r²SCAN+rVV10 predicts that In2NP in Pmc2_1 has a volume of 20.0 Å³/atom. PET-MAD-S 1.6+D3(BJ) (machine-learned potential) predicts that AlB3N4 in Imm2 (under 6 GPa pressure) has a volume of 9.2 Å³/atom. DFT (PBEsol) gives ordered PtGe0.5Si0.5 in P4mm a volume of 15.0 Å³/atom. DFT (PBE) gives ZrTiO4 in Cmmm (-2.4% biaxial strain in the (100) plane) a volume of 11.4 Å³/atom. Experimentally, MnTe (P63/mmc) has a volume of 25.70 Å³/atom (300 K, diffraction). DFT (PBEsol) predicts that MnTe in Fm-3m (remark: not the ground state) has a volume of 22.0 Å³/atom. In experiments on AgNbO3 (Pbcm), the volume is 12.15 Å³/atom (292 K, diffraction). BLYP gives AgNbO3 in R3c a volume of 13.2 Å³/atom. PET-OMat-S (machine-learned potential) gives CdHgSe2 in R3m a volume of 30.4 Å³/atom. DFT (PBE) predicts that Ga7P5As2 in R3m ((10-10) in-plane biaxial strain of -1.5%) has a volume of 21.2 Å³/atom. GFN1-xTB (tight binding) gives AlB3N3As in P3m1 (under 2 GPa pressure) a volume of 10.6 Å³/atom. Experimentally, unstrained W2NiLi2O8 (P-1) has a volume of 10.34 Å³/atom (diffraction). DFT (PBE) gives W2NiLi2O8 in P-1 ((010) in-plane biaxial strain of -1%) a volume of 10.5 Å³/atom. WC gives Ta3TiSi8 in C222 (-1.2% uniaxial strain along [010]) a volume of 14.2 Å³/atom. DFT (PBE) predicts that Co5PdNi in Cm has a volume of 11.6 Å³/atom. PET-OMAD-S (machine-learned potential) gives ZnCu6Ge in P-6m2 ((0001) in-plane biaxial strain of +1.6%) a volume of 12.2 Å³/atom. When unstrained CuO (C2/c) is measured, the volume is 10.13 Å³/atom (diffraction). DFT (PBE) gives CuO in P4_2/mmc ((001) in-plane biaxial strain of -0.75%) a volume of 11.1 Å³/atom. DFT (PBEsol) gives ZnCdCs2O3 in Pc ((100) in-plane biaxial strain of +2%) a volume of 18.8 Å³/atom. PBE+U predicts that Cr2NdLiO6 in Pmc2_1 has a volume of 10.8 Å³/atom. MACE-MPA-0 (machine-learned potential) predicts that AlIn2As2Sb in P3m1 ((0001) in-plane biaxial strain of -1.6%) has a volume of 28.7 Å³/atom. DFT (PBEsol) gives Mg2ZnO3 in P3m1 (P3m1 order with 17% unlike pairs) a volume of 11.9 Å³/atom. As measured, unstrained MoN (P63mc) has a volume of 10.01 Å³/atom (diffraction). DFT (PBEsol) gives δ2-MoN ((0001) in-plane biaxial strain of -1%) a volume of 9.7 Å³/atom. DFT (PBE) predicts that Pb6Cr6Er in Cmmm has a volume of 21.4 Å³/atom. PBEsol+D3 gives Zn2SSe in P3m1 a volume of 20.8 Å³/atom. GFN1-xTB (tight binding) predicts that W3NbS8 in P-6m2 (-1.5% biaxial strain in the (0001) plane) has a volume of 16.5 Å³/atom. SevenNet-0+D3(BJ) (machine-learned potential) predicts that GaB5N6 in P-62m (remark: doubtful: it relaxed to a cell whose proportions differ from the given one's by over 8%) has a volume of 10.3 Å³/atom. In the lab, unstrained MoB2 (P6/mmm) shows a volume of 8.36 Å³/atom (diffraction). r2SCAN meta-GGA predicts that MoB2 in P6_3/mmc (+0.75% [1-100] uniaxial strain) has a volume of 9.2 Å³/atom.